Computed values

[r2SCAN, quasi-harmonic to first order] ZrTaN in #129: mean linear thermal expansion at 300 K by r2SCAN = 5.4 10⁻⁶/K, mean linear thermal expansion from 300 to 1000 K by r2SCAN = 6.0 10⁻⁶/K, mean Grüneisen parameter at 300 K by r2SCAN = 1.43, thermal pressure coefficient at 300 K by r2SCAN = 3.52 MPa/K
[r2SCAN, quasi-harmonic to first order] wolframite-type ScTaO4: mean linear thermal expansion at 300 K by r2SCAN = 4.0 10⁻⁶/K, mean linear thermal expansion from 300 to 1000 K by r2SCAN = 5.2 10⁻⁶/K, mean Grüneisen parameter at 300 K by r2SCAN = 0.84, thermal pressure coefficient at 300 K by r2SCAN = 2.23 MPa/K
[r2SCAN+rVV10, quasi-harmonic to first order] Sc5Se7 in #2: mean linear thermal expansion at 300 K by r2SCAN = 12.2 10⁻⁶/K, mean linear thermal expansion from 300 to 1000 K by r2SCAN = 13.0 10⁻⁶/K, mean Grüneisen parameter at 300 K by r2SCAN = 1.27, thermal pressure coefficient at 300 K by r2SCAN = 2.16 MPa/K
[r2SCAN, quasi-harmonic to first order] Y3HfN4 in #65: mean linear thermal expansion at 300 K by r2SCAN = 7.8 10⁻⁶/K, mean linear thermal expansion from 300 to 1000 K by r2SCAN = 8.9 10⁻⁶/K, mean Grüneisen parameter at 300 K by r2SCAN = 1.82, thermal pressure coefficient at 300 K by r2SCAN = 4.50 MPa/K
[r2SCAN, quasi-harmonic to first order] Ti2TaC3 in #71: mean linear thermal expansion at 300 K by r2SCAN = 5.8 10⁻⁶/K, mean linear thermal expansion from 300 to 1000 K by r2SCAN = 7.1 10⁻⁶/K, mean Grüneisen parameter at 300 K by r2SCAN = 1.74, thermal pressure coefficient at 300 K by r2SCAN = 4.87 MPa/K
[r2SCAN, quasi-harmonic to first order] tetragonal SrMoO4: mean linear thermal expansion at 300 K by r2SCAN = 12.2 10⁻⁶/K, mean Grüneisen parameter at 300 K by r2SCAN = 1.20, thermal pressure coefficient at 300 K by r2SCAN = 2.59 MPa/K, thermal expansion along a at 300 K by r2SCAN = 8.7 10⁻⁶/K, thermal expansion along b at 300 K by r2SCAN = 8.7 10⁻⁶/K, thermal expansion along c at 300 K by r2SCAN = 19.1 10⁻⁶/K [measured: linear thermal expansion coefficient 11.5 10⁻⁶/K (powder, 298 to 1273 K, high-temperature X-ray diffraction), Grüneisen parameter 1.034 (Hill average from single-crystal elastic constants, ultrasonic pulse), linear thermal expansion coefficient 6.9 10⁻⁶/K (scheelite, in the basal plane, 303 K, X-ray powder diffraction), linear thermal expansion coefficient 17.03 10⁻⁶/K (scheelite, along c, 303 K, X-ray powder diffraction)]
[r2SCAN, quasi-harmonic to first order] SrPtSi3 in #107: mean linear thermal expansion at 300 K by r2SCAN = 11.3 10⁻⁶/K, mean linear thermal expansion from 300 to 1000 K by r2SCAN = 12.1 10⁻⁶/K, mean Grüneisen parameter at 300 K by r2SCAN = 1.70, thermal pressure coefficient at 300 K by r2SCAN = 3.49 MPa/K, thermal expansion along a at 300 K by r2SCAN = 12.8 10⁻⁶/K, thermal expansion along b at 300 K by r2SCAN = 12.8 10⁻⁶/K
[r2SCAN, quasi-harmonic to first order] Sr2MgAg2 in #15: mean linear thermal expansion at 300 K by r2SCAN = 20.3 10⁻⁶/K, mean Grüneisen parameter at 300 K by r2SCAN = 1.42, thermal pressure coefficient at 300 K by r2SCAN = 1.98 MPa/K
[r2SCAN, quasi-harmonic to first order] TiNiAs2 in #62: mean linear thermal expansion at 300 K by r2SCAN = 12.4 10⁻⁶/K, mean linear thermal expansion from 300 to 1000 K by r2SCAN = 13.2 10⁻⁶/K, mean Grüneisen parameter at 300 K by r2SCAN = 1.82, thermal pressure coefficient at 300 K by r2SCAN = 4.70 MPa/K
[r2SCAN, quasi-harmonic to first order] Ir3Si2 in #164: mean linear thermal expansion at 300 K by r2SCAN = 7.2 10⁻⁶/K, mean linear thermal expansion from 300 to 1000 K by r2SCAN = 7.7 10⁻⁶/K, mean Grüneisen parameter at 300 K by r2SCAN = 2.08, thermal pressure coefficient at 300 K by r2SCAN = 5.45 MPa/K [measured: Ir3Si2 (P63/mmc): linear thermal expansion coefficient 8.33 10⁻⁶/K (powder, 298 to 1373 K, high-temperature X-ray diffraction)]
[r2SCAN, quasi-harmonic to first order] Mg2IrCu3 in #166: mean linear thermal expansion at 300 K by r2SCAN = 12.0 10⁻⁶/K, mean linear thermal expansion from 300 to 1000 K by r2SCAN = 12.7 10⁻⁶/K, mean Grüneisen parameter at 300 K by r2SCAN = 1.69, thermal pressure coefficient at 300 K by r2SCAN = 4.57 MPa/K
[r2SCAN, quasi-harmonic to first order] SmMg2Si2 in P4/mmm: mean linear thermal expansion at 300 K by r2SCAN = 12.7 10⁻⁶/K, mean linear thermal expansion from 300 to 1000 K by r2SCAN = 13.6 10⁻⁶/K, mean Grüneisen parameter at 300 K by r2SCAN = 1.49, thermal pressure coefficient at 300 K by r2SCAN = 2.72 MPa/K
[r2SCAN, quasi-harmonic to first order] LuTiTaO6 in #33: mean linear thermal expansion at 300 K by r2SCAN = 6.9 10⁻⁶/K, mean linear thermal expansion from 300 to 1000 K by r2SCAN = 8.2 10⁻⁶/K, mean Grüneisen parameter at 300 K by r2SCAN = 1.48, thermal pressure coefficient at 300 K by r2SCAN = 4.06 MPa/K
[r2SCAN, quasi-harmonic to first order] pyrochlore Lu2Sn2O7: mean linear thermal expansion at 300 K by r2SCAN = 9.2 10⁻⁶/K, mean linear thermal expansion from 300 to 1000 K by r2SCAN = 10.3 10⁻⁶/K, mean Grüneisen parameter at 300 K by r2SCAN = 2.00, thermal pressure coefficient at 300 K by r2SCAN = 5.16 MPa/K [measured: linear thermal expansion coefficient 8.97 10⁻⁶/K (powder, 298 to 1273 K, high-temperature X-ray diffraction)]
[r2SCAN, quasi-harmonic to first order] Ta2Ge in Pnma: mean linear thermal expansion at 300 K by r2SCAN = 6.5 10⁻⁶/K, mean linear thermal expansion from 300 to 1000 K by r2SCAN = 6.9 10⁻⁶/K, mean Grüneisen parameter at 300 K by r2SCAN = 1.74, thermal pressure coefficient at 300 K by r2SCAN = 4.05 MPa/K
[r2SCAN, quasi-harmonic to first order] Ca2Rh3As3 in #71: mean linear thermal expansion at 300 K by r2SCAN = 12.6 10⁻⁶/K, mean linear thermal expansion from 300 to 1000 K by r2SCAN = 13.4 10⁻⁶/K, mean Grüneisen parameter at 300 K by r2SCAN = 1.78, thermal pressure coefficient at 300 K by r2SCAN = 3.75 MPa/K
[r2SCAN, quasi-harmonic to first order] Y2MoO6 in P212121: mean linear thermal expansion at 300 K by r2SCAN = 9.0 10⁻⁶/K, mean linear thermal expansion from 300 to 1000 K by r2SCAN = 10.2 10⁻⁶/K, mean Grüneisen parameter at 300 K by r2SCAN = 1.45, thermal pressure coefficient at 300 K by r2SCAN = 3.54 MPa/K
[r2SCAN, quasi-harmonic to first order] fcc Th: mean linear thermal expansion at 300 K by r2SCAN = 12.0 10⁻⁶/K, mean linear thermal expansion from 300 to 1000 K by r2SCAN = 12.6 10⁻⁶/K, mean Grüneisen parameter at 300 K by r2SCAN = 1.47, thermal pressure coefficient at 300 K by r2SCAN = 1.94 MPa/K [measured: linear thermal expansion coefficient 12.5 10⁻⁶/K (fcc, 293 K), Grüneisen parameter 1.12]
[r2SCAN, quasi-harmonic to first order] SrGd2O4 in #62: mean linear thermal expansion at 300 K by r2SCAN = 11.3 10⁻⁶/K, mean linear thermal expansion from 300 to 1000 K by r2SCAN = 12.3 10⁻⁶/K, mean Grüneisen parameter at 300 K by r2SCAN = 1.48, thermal pressure coefficient at 300 K by r2SCAN = 3.46 MPa/K
[r2SCAN, quasi-harmonic to first order] Ti4CN3 in #166: mean linear thermal expansion at 300 K by r2SCAN = 7.0 10⁻⁶/K, mean linear thermal expansion from 300 to 1000 K by r2SCAN = 8.6 10⁻⁶/K, mean Grüneisen parameter at 300 K by r2SCAN = 1.87, thermal pressure coefficient at 300 K by r2SCAN = 5.88 MPa/K
[r2SCAN, quasi-harmonic to first order] Ba3In2O6 in #139: mean linear thermal expansion at 300 K by r2SCAN = 13.0 10⁻⁶/K, mean linear thermal expansion from 300 to 1000 K by r2SCAN = 14.0 10⁻⁶/K, mean Grüneisen parameter at 300 K by r2SCAN = 1.83, thermal pressure coefficient at 300 K by r2SCAN = 3.80 MPa/K
[r2SCAN, quasi-harmonic to first order] LaPt4B in #191: mean linear thermal expansion at 300 K by r2SCAN = 9.7 10⁻⁶/K, mean linear thermal expansion from 300 to 1000 K by r2SCAN = 10.2 10⁻⁶/K, mean Grüneisen parameter at 300 K by r2SCAN = 2.37, thermal pressure coefficient at 300 K by r2SCAN = 5.46 MPa/K
[r2SCAN, quasi-harmonic to first order] Ti2PtN in #63: mean linear thermal expansion at 300 K by r2SCAN = 7.5 10⁻⁶/K, mean linear thermal expansion from 300 to 1000 K by r2SCAN = 8.4 10⁻⁶/K, mean Grüneisen parameter at 300 K by r2SCAN = 1.84, thermal pressure coefficient at 300 K by r2SCAN = 5.02 MPa/K
[r2SCAN+rVV10, quasi-harmonic to first order] Sc2BiTe in #57: mean linear thermal expansion at 300 K by r2SCAN = 11.5 10⁻⁶/K, mean linear thermal expansion from 300 to 1000 K by r2SCAN = 12.0 10⁻⁶/K, mean Grüneisen parameter at 300 K by r2SCAN = 1.47, thermal pressure coefficient at 300 K by r2SCAN = 2.24 MPa/K